First-principles data

Formula  Symmetry  Case  lab value  Method  Remark  Result
NbTaP2  Imm2, orthorhombic  uniaxially strained by -0.5% along [100]  -  r²SCAN  -  strain energy 0.299 meV/atom; uniaxial stress (+ tensile, − compressive) -1.158 GPa
B2 AlNi  -  -1.6% isotropic strain within the (110) plane  -  GGA-PBEsol  -  frequency of the lowest Γ-point optical mode (negative values denote imaginary frequencies) 296.4 cm-1
SiO2  P6422  -  SiO2 (phase not stated): band gap = 9.0 eV (indirect)  r²SCAN  -  calculated energy band gap 6.29 eV
HgCd5Te6  P3m1, trigonal  -  -  GLLB-SC  -  calculated energy band gap 1.00 eV
In4Se3S  P-3m1, trigonal  P-3m1 ordered phase, 17% dissimilar pairs  -  r²SCAN  doubtful: it includes the strain energy of another functional's geometry  formation energy from the elements -0.68 eV per atom
cubic ZrO2  Fm-3m  -  ZrO2 (baddeleyite, P21/c): formation enthalpy = -3.732 eV/atom  PW91  doubtful: it includes the strain energy of another functional's geometry  formation energy from the elements -3.38 eV per atom
Y2GaInN4  P-42m, tetragonal  +0.75% isotropic strain within the (100) plane  -  GGA-PBE  -  c lattice constant 4.999 Å; density ρ 5.388 g/cm3; average nearest-neighbor distance ⟨d_NN⟩ 2.115 Å; min. Y–1NN distance 2.248 Å; maximum first-shell bond length around yttrium 2.249 Å; strain perpendicular to the (100) plane -1.068 %
Al3GaPSb3  Cm, monoclinic  -  -  GGA-PBEsol  -  volume 26.7 Å³/atom
BiMnNa  P4/nmm, tetragonal  +1.5% isotropic strain within the (110) plane  unstrained BiMnNa (P4/nmm): a = 4.571, c = 7.743 Å (neutron powder diffraction)  r²SCAN  -  length of lattice vector a 4.551 Å; c lattice constant 7.746 Å; density ρ 5.940 g/cm3; average nearest-neighbor distance ⟨d_NN⟩ 3.012 Å; strain perpendicular to the (110) plane -0.926 %
β-NaFeO2-type MgSiN2  -  -  band gap = 5.6 eV (X-ray emission and absorption)  HSE03  -  calculated energy band gap 5.27 eV
In3Ga5N4As4  P3m1  +1.5% uniaxial strain along [1-100]  -  GGA-PBE  -  strain energy 1.046 meV/atom; uniaxial stress (+ tensile, − compressive) 1.128 GPa
SnO2  P42/mnm, tetragonal  at the lattice parameters of RuO2  unstrained SnO2 (P42/mnm): highest zone-centre phonon = 781 cm⁻¹ (Raman)  GGA-PBE  without LO-TO splitting  highest-frequency Γ mode without LO–TO splitting 922 cm-1
CuKCl2  P4/mmm, tetragonal  at the lattice parameters of AgCuCl2  -  B3LYP  -  calculated energy band gap 2.54 eV
CoCuRu  Imm2, orthorhombic  -  -  r²SCAN  -  density of states within about 0.2 eV of the Fermi energy 0.886 states/eV per atom; Fermi-surface average of v_F 3.412 10⁵ m/s; spin polarisation of the electronic states near the Fermi level -2.00 %; largest single-site spin moment (m_max) 1.915 Bohr magnetons
B1 AgCl  -  uniaxially strained by -1.6% along [001]  unstrained AgCl (Fm-3m): electronic permittivity = 4 (square of refractive index); unstrained AgCl (chlorargyrite, Fm-3m): refractive index = 2.071 (at 589 nm)  GGA-PBE  -  frequency of the lowest Γ-point optical mode (negative values denote imaginary frequencies) 83.43 cm-1; average ε_∞ 4.950; directionally averaged long-wavelength refractive index 2.225; Δn (n_e − n_o) 0.038
In2NTe  R-3m, rhombohedral  -  -  GGA-PBE  -  formation energy from the elements 0.32 eV per atom
rocksalt InAs  -  uniaxially strained by -0.8% along [110]  unstrained InAs (F-43m): volume = 27.79 Å³/atom (diffraction)  GFN1-xTB (tight binding)  -  volume 19.5 Å³/atom
TiMo2SiC4  P3m1  P3m1 order with 10% unlike pairs  -  optB86b-vdW  doubtful: it includes the strain energy of another functional's geometry  energy relative to the P3m1 ordering with 20% unlike pairs 24.57 meV/atom
ZnCdSeTe  P3m1, trigonal  +1% isotropic strain within the (0001) plane  -  Stillinger-Weber (force field)  -  volume 28.2 Å³/atom
ReWS2Se2  -  sheet  -  r²SCAN  -  density of states within about 0.2 eV of the Fermi energy 0.481 states/eV per atom
TiSi  Cmmm  +2.25% biaxial strain in the (001) plane, other dimensions held  -  GGA-PBEsol  -  frequency of the lowest Γ-point optical mode (negative values denote imaginary frequencies) 130.7 cm-1
Al2Cu  I4/mmm, tetragonal  -  a = 4.04, c = 5.8 Å (θ', tetragonal, precipitate in Al-Li alloys); Al2Cu (θ, tetragonal, I4/mcm): density = 4.34 g/cm³  PBE+D3(BJ)  -  density ρ 4.639 g/cm3; average nearest-neighbor distance ⟨d_NN⟩ 2.609 Å; length of lattice vector a 2.729 Å; c lattice constant 11.29 Å; mean bond length between the Al site and its 13 nearest neighbours 2.798 Å
GaAl3Sb2As2  Cmm2, orthorhombic  +1.2% isotropic strain within the (001) plane  -  SCAN  -  electron effective mass m* 0.13 m_e
Ta2O5  Cmmm  +1% biaxial strain in the (100) plane  -  r²SCAN  doubtful  electron effective mass m* 0.44 m_e
Zn2MgSe3  Pmm2, orthorhombic  -  -  HSE06@PBE  -  calculated energy band gap 2.46 eV
Cu4PtY  F-43m, cubic  -  -  LDA  -  formation energy from the elements -0.41 eV per atom
Ge2Si5C5  P3m1, trigonal  P = 1 GPa  -  r²SCAN  -  volume 12.5 Å³/atom
Ge3SSe5  P3m1  -  -  GGA-PBEsol  -  density of states within about 0.2 eV of the Fermi energy 0.252 states/eV per atom
Fe2PtNi  I4/mmm  -  -  EAM (force field)  -  volume 11.8 Å³/atom
L12 Al3Lu  -  -  -  PW91  -  density of states within about 0.2 eV of the Fermi energy 0.347 states/eV per atom
bcc In  -  -  -  optB88-vdW  doubtful: the k-mesh, or the interpolation on it, may be too coarse  density of states within about 0.2 eV of the Fermi energy 0.471 states/eV per atom; Fermi-surface average of v_F 14.11 10⁵ m/s
CdAg2SiSe4  I-4, tetragonal  -  -  PBE+D3(BJ)  -  electron effective mass m* 0.09 m_e